First-principles data

crystal, symmetry, system, method, remark, electron affinity [eV], measured
orthorhombic GeSiSn2, Imm2, "(110) facet, H-capped slab of thickness 12.4 Å", WC, -, 3.96, -
rhombohedral InO3Sc, R-3, "(0001) facet, 19.4 Å slab", DFT (LDA), -, 3.82, -
monoclinic MoSeTe, C2/m, "2D sheet, layer number N = 1", HSE06@PBE, -, 3.35, -
monoclinic Bi3SbSeTe5, Pm, "2D sheet, 2 layers thick", PBE+D3, doubtful, 3.62, -
wurtzite magnesia, P63mc, "(11-20) facet, 9.9 Å slab", DFT-r2SCAN, -, 2.17, MgO (Fm-3m): electron affinity = 1.2 eV
SnGeSSe, Pmc21, "(110) surface, 5.8 Å film", DFT-PBE, -, 3.46, -
B1 sodium bromide, -, "(110) facet, 8.4 Å slab", DFT-PBE, -, 2.31, NaBr (Fm-3m): electron affinity = 0.4 eV (experimental parameter quoted from the review by Poole et al.)
cadmium diarsenate, -, "(110) surface slab, ~11 Å thick, outermost O replaced by S", PBE0@PBE, -, 4.17, -
SbBr3, C2/m, "sheet, 2 layers", DFT-HSE06, -, 4.09, -
hexagonal trilithium bismuthide, P63/mmc, "(0001) facet, 4.3 Å slab", r²SCAN+D3(BJ), -, 1.84, -
Sb2S3, C2/m, "sheet, 2 layers", r²SCAN+D3(BJ), -, 4.75, -
monoclinic Mg3O4Zn, C2/m, "(010) facet, 4.5 Å slab", DFT-PBEsol, -, 3.65, -
tetragonal O6SnSr2Ti, I4/m, "(100) facet, 5.6 Å slab", DFT-PBE, -, 2.46, -
α-copper indium selenide, -, "(110) facet, 6.1 Å slab", DFT-PBE, -, 4.29, CuInSe2 (I-42d): electron affinity = 4.58 eV
rhombohedral BiSeTeTl, R3m, "(11-20) facet, 4.4 Å slab", optB88-vdW, -, 3.61, -
monoclinic GeN4Si2, P21/m, "(010) facet, 6.0 Å slab", revTPSS, -, 4.36, -